r2SCAN run on CNSiZr in P4/mmm, tetragonal finished: compression modulus = 211 GPa
PBE run on Zr2Ni21B6 in Fm-3m finished: average volume per atom = 10.2 Å3/atom; vs measured: volume 10.35 Å³/atom (diffraction)
LDA+SOC run on Hf2SiGe in Pmmm finished: average DOS within approximately ±0.2 eV of the Fermi level = 0.448 states/eV per atom
PBEsol run on SiGe3O8 in C2, +2% uniaxial strain along [010] finished: harmonic mean of the directional hole effective masses = 2.768 m0, strain energy E_s = 0.377 meV atom⁻¹, axial stress under uniaxial loading (tensile positive) = 0.704 GPa
PBE+U run on Cr4CsKO9 in C2/m, monoclinic finished: average volume per atom = 14.2 Å3/atom
r2SCAN run on AsNb2O10Sb in Pm, monoclinic, +1.2% biaxial strain in the (001) plane finished: strain energy E_s = 2.487 meV atom⁻¹, average in-plane stress (tensile positive) = 3.126 GPa
r2SCAN run on indium (In) in R-3m, rhombohedral finished: average volume per atom = 26.9 Å3/atom; vs measured: In (I4/mmm): volume 25.49 Å³/atom (diffraction)
optB88-vdW run on Co3NiSi8 in C2/m, +2.4% biaxial strain in the (100) plane finished: computed bandgap energy = 0.00 eV
PBE run on CoNiSi4 in P4/mmm, tetragonal, -1.5% uniaxial strain along [001] finished: average DOS within approximately ±0.2 eV of the Fermi level = 0.188 states/eV per atom
rev-vdW-DF2 run on AsNi2PSe6 in Cm, monoclinic, -3.6% biaxial strain in the (001) plane finished: average DOS within approximately ±0.2 eV of the Fermi level = 0.692 states/eV per atom, strain energy E_s = 26.02 meV atom⁻¹, average in-plane stress (tensile positive) = -5.779 GPa
PBEsol run on Hf2O9SnSr3 in P-3m1, trigonal, -1.6% biaxial strain in the (0001) plane finished: average electron effective mass = 0.40 m0
PBE run on N2SiZr in P4/mmm, tetragonal finished: average volume per atom = 11.5 Å3/atom
HSE06 run on Li4OI2, sheet, +0.75% biaxial strain in its plane finished: computed direct gap E_g,dir = 5.620 eV
rev-vdW-DF2 run on ordered W0.5Mo0.5SSe in Pm, monoclinic, +3% biaxial strain in the (001) plane, other dimensions held (remark: doubtful) finished: average electron effective mass = 0.57 m0
PBE run on Ni2PrSb2 in I4/mmm, tetragonal, at 1.5 GPa (remark: not the ground state) finished: average volume per atom = 20.2 Å3/atom
PBE run on LaScTa2O8 in P2 finished: ΔE_f = -3.19 eV/atom
PBE+D3(BJ) run on orthorhombic magnesium germanium nitride in Pna21, orthorhombic, -3% biaxial strain in the (001) plane finished: strain energy E_s = 22.90 meV atom⁻¹, average in-plane stress (tensile positive) = -10.69 GPa
PW91+SOC run on molybdenum monocarbide (MoC) in P63/mmc, hexagonal finished: computed bandgap energy = 0.00 eV; vs measured: MoC (phase not stated): band gap 0 eV (a metal, no gap)
PBEsol run on Ta2NbN3 in P-6, +1% biaxial strain in the (0001) plane finished: strain perpendicular to the (0001) plane = -0.452 %
r2SCAN run on Ag3NbS4 in P-43m, cubic finished: average volume per atom = 27.6 Å3/atom
LDA run on F3P3Pb2Ti2 in Pmmm, orthorhombic, -4.5% biaxial strain in the (001) plane finished: computed bandgap energy = 0.00 eV
GFN1-xTB (tight binding) run on ordered Ge0.375Si0.625 in Cm, monoclinic finished: average volume per atom = 22.8 Å3/atom
LDA+U run on B2MnO6V in R-3, rhombohedral finished: net spin moment = 0.60 μ_B/atom
LDA run on Ag2In2S5Zn in P3m1, trigonal, +4.5% biaxial strain in the (0001) plane finished: computed bandgap energy = 0.00 eV
r2SCAN run on Ba2FeTaO6 in P4/mmm, at 12 GPa finished: net spin moment = 0.47 μ_B/atom
PBEsol run on AgCr2F8Na in Immm, orthorhombic finished: net spin moment = 0.50 μ_B/atom
r2SCAN run on CCd3Ga in Pm-3m, cubic finished: lowest optical-branch frequency at the BZ center (negative for an imaginary mode) = -32.71 cm^-1
CHGNet 0.3.0 (machine-learned potential) run on L12 FeNi3 in Pm-3m, cubic, -2% biaxial strain in the (001) plane finished: average volume per atom = 10.8 Å3/atom; vs measured: unstrained FeNi3 (Pm-3m): volume 11.14 Å³/atom (diffraction)
PBE run on GaO8P2Sc in P-4, tetragonal, +2% biaxial strain in the (001) plane, other dimensions held finished: computed bandgap energy = 4.95 eV
PBE run on FeHf2Pt3 in R-3m, rhombohedral finished: net spin moment = 0.34 μ_B/atom
LDA run on MoNbS2Se2 in P3m1, trigonal finished: average DOS within approximately ±0.2 eV of the Fermi level = 0.476 states/eV per atom
r2SCAN run on C7Si6Sn in R3m, rhombohedral, +3% biaxial strain in the (0001) plane, other dimensions held finished: average distance from each atom to its closest neighbor = 1.908 Å, shortest bond length from C to its first coordination sphere = 1.852 Å, longest C bond length in the first coordination shell = 2.075 Å